[rigid-ion Morse (force field)] Ba2O6TiZr (P4/mmm, #123), -1.2% uniaxial strain parallel to [100]: strain energy per atom = 1.651 meV/atom, uniaxial stress σ (positive in tension) = -3.224 GPa
[SevenNet-l3i5 (machine-learned potential)] CGeSiSn (Pmn21, #31), +3% uniaxial strain parallel to [100]: strain energy per atom = 6.621 meV/atom, uniaxial stress σ (positive in tension) = 4.034 GPa
[DFT-PBE] ClCsIK (R3m, #160): volume = 45.1 Å3/atom
[DFT-PBE] BrCl2Tl3 (P-6m2, #187): hole effective mass (harmonic mean over directions) = 0.464 m0, G_VRH = 5.42 GPa, Hill-averaged Young's modulus = 14.73 GPa, C11 = 20.78 GPa, C12 = 14.01 GPa
[SevenNet-l3i5 (machine-learned potential)] CdO6Si2Sn (C2/c, #15), under biaxial strain of +2.4% in the (001) plane, other dimensions fixed: strain energy per atom = 8.319 meV/atom, average in-plane stress (tensile positive) = 3.848 GPa
[r2SCAN+SOC] InAlPSb (P3m1), -2.4% biaxial strain in the (10-10) plane: N(E) within ~0.2 eV of EF = 0.039 states/eV per atom
[DFT-PBE] B2 TiZn (Pm-3m, #221): volume = 15.5 Å3/atom
[DFT-PBEsol] In3P2Sb (I-4m2, #119): G_VRH = 26.17 GPa, Hill-averaged Young's modulus = 68.03 GPa, C11 = 96.85 GPa, C12 = 29.01 GPa, C13 = 44.55 GPa, C33 = 79.53 GPa
[DFT-PBEsol] S (P3121, #152): incompressibility = 12 GPa; vs experiment: S (Fddd): bulk modulus 7.8 GPa (298 K)
[hybrid DFT (HSE06)] NaCuSe (P4/nmm): calculated band gap = 1.27 eV
[MACE-MPA-0+D3(BJ) (machine-learned potential)] S4TiZr (P-3m1, #164), +5.4% [0001]/[1-100] shear strain: strain energy per atom = 1.338 meV/atom, shear stress = 0.383 GPa
[WC] ZrSi5C3Ge3 (P3m1) (remark: doubtful: it includes the strain energy of another functional's geometry): heat of formation = 0.23 eV per atom
[DFT (LDA)] As3In4P (P-43m, #215): volume = 26.9 Å3/atom
[MACE-MPA-0 (machine-learned potential)] Ge3Si3Sn2 (P3m1, #156): volume = 25.0 Å3/atom
[SevenNet-l3i5 (machine-learned potential)] SnZrSe3 (R3m): heat of formation = -0.84 eV per atom
[DFT-PBEsol] BaGa2As2 (P21/c), at 4.5 GPa: unit-cell parameter a = 7.216 Å, cell parameter along the b axis = 9.437 Å, cell length c = 7.500 Å, mass density = 6.135 g/cm3, mean nearest-neighbor separation = 2.616 Å, shortest bond length from As to its first coordination sphere = 2.475 Å; vs experiment: BaGa2As2 (P21/c): a = 7.495 Å (single crystal, single-crystal X-ray diffraction, on the paper's own axes); BaGa2As2 (phase not stated) at ambient pressure: density 5.53 g/cm³ (200 K, calculated from X-ray cell)
[DFT-PBEsol] Ga2Mg4O7 (P63/mmc, #194): mass density = 3.963 g/cm3, mean nearest-neighbor separation = 1.959 Å, unit-cell parameter a = 3.231 Å, cell length c = 32.32 Å, average nearest-neighbor distance at the 4-coordinate Mg site = 1.965 Å
[DFT (LDA)] Mo3VS8 (Pmm2), +1% biaxial strain in the (010) plane, other dimensions held: calculated band gap = 0.00 eV
[PET-OMAD-S (machine-learned potential)] Ga3AlAs3Sb (Pmm2): G_VRH = 34.05 GPa, Hill-averaged Young's modulus = 85.50 GPa
[r2SCAN+D3(BJ)] zinc-blende AlP (F-43m), -1.5% uniaxial strain along [110]: strain energy per atom = 1.965 meV/atom, uniaxial stress σ (positive in tension) = -2.114 GPa
[PET-OMAD-S (machine-learned potential)] Bi2O2Te (I4/mmm, #139): C44 = 27.22 GPa
[PET-OMat-S+D3(BJ) (machine-learned potential)] AlAsGaIn2P3 (Amm2, #38): volume = 23.4 Å3/atom
[MACE-MPA-0 (machine-learned potential)] Hf2SiGeO8 (Pmmm): heat of formation = -2.83 eV per atom
[DFT (LDA)] rhombohedral BaO3Ti (R3m, #160), +1.6% biaxial strain parallel to (0001): calculated minimum vertical band gap = 2.514 eV; vs experiment: unstrained BaO3Ti (P4mm): smallest direct gap 3.05 eV (298 K, optical absorption)